We ran SevenNet-0 (machine-learned potential) on Ag2CoSn (space group Pm) (remark: doubtful: it relaxed to a cell whose proportions differ from the given one's by over 8%) and found that its cell volume per atom is 17.8 Å³/atom.
When the magnesium zinc sulfide Mg3ZnS4 (space group #221) is calculated with PBEsol+D3(BJ), the speed of sound (longitudinal, polycrystalline) is 7.047 km s⁻¹, the isotropic aggregate VS is 4.204 km s⁻¹ and the Debye temperature from elastic constants is 545.6 K.
When soda niter (NaNO3) (+1.5% biaxial strain in the (11-20) plane) is calculated with LDA (remark: doubtful), the directional harmonic mean hole mass ⟨1/mh*⟩⁻¹ is 6.650 m_e.
We ran GGA-PBEsol on the magnesium copper oxide MgCuO2 (space group #156) and found that its cell volume per atom is 11.5 Å³/atom.
We ran PET-OMat-S (machine-learned potential) on the Ni-Ga-Bi compound Ni6GaBi (space group #25) (+4.5% biaxial strain in the (010) plane, other dimensions held) and found that its strain energy Es is 47.13 meV per atom and its avg. in-plane stress (+ = tension) is 11.82 GPa.
When HgCdSTe (space group #160) (+0.75% biaxial strain in the (10-10) plane) is calculated with LDA, the cell volume per atom is 28.9 Å³/atom.
When 8H-ZnS (space group #186) (+1% biaxial strain in the (0001) plane) is calculated with GGA-PBEsol, the directional harmonic mean hole mass ⟨1/mh*⟩⁻¹ is 0.361 m_e, the strain energy Es is 1.654 meV per atom and the avg. in-plane stress (+ = tension) is 1.534 GPa. Experimentally, unstrained ZnS (phase not stated) has a hole mass of 0.59 m_e.
When the Li-Sn-Bi compound LiSnBi (space group #216) is calculated with optB88-vdW (remark: without LO-TO splitting), the highest-frequency Γ mode without LO–TO splitting is 165 cm⁻¹.
When MgH2 (space group Pnma) is calculated with r²SCAN, the crystal density is 1.804 g/cc, the average nearest-neighbor distance is 1.978 Å, the a-axis lattice constant is 5.224 Å, the unit-cell parameter b is 3.108 Å, the lattice constant c is 5.968 Å and the minimum distance from Mg to any other atom is 1.968 Å. In experiments on MgH2 (P42/mnm), the density is 1.45 g/cm³.
When the hafnium zirconium titanium nitride HfZrTiN3 (space group #156) is calculated with GGA-PBE, the D(E) averaged from about 0.2 eV below to about 0.2 eV above EF is 0.358 states/eV per atom.
We ran GGA-PBEsol on the Y-Hg compound YHg (space group #221) (on the lattice of YZn) and found that its K0 is 123 GPa.
We ran PET-MAD-S 1.6 (machine-learned potential) on the niobium tungsten oxide Nb3WO8 (space group #10) (-1% biaxial strain in the (001) plane) and found that its cell volume per atom is 11.5 Å³/atom.
We ran GGA-PBE on the Li-Pb-Al compound Li6Pb5Al (space group #156) and found that its E_form is -0.20 eV atom⁻¹.
We ran GGA-PBE on a nanosheet of molybdenum rhenium selenide MoReSe4 (+3% biaxial strain in its plane) and found that its D(E) averaged from about 0.2 eV below to about 0.2 eV above EF is 0.560 states/eV per atom.
When the cesium tin bromide Cs2SnBr6 (space group #225) is calculated with GGA-PBE, the crystal density is 4.030 g/cc, the average nearest-neighbor distance is 2.951 Å, the a-axis lattice constant is 11.25 Å and the mean distance between the Br site and its first-shell neighbors is 2.657 Å. In experiments on Cs2SnBr6 (Fm-3m), a = 10.826 Å (cubic vacancy-ordered perovskite, powder XRD).
We ran r²SCAN on the Fe-Co-Pt-Ni compound Fe3CoPtNi (space group #99) and found that its D(E) averaged from about 0.2 eV below to about 0.2 eV above EF is 0.597 states/eV per atom, its spin polarisation of the electronic states near the Fermi level is -54.05 % and its max. atomic spin moment ms is 3.084 μB.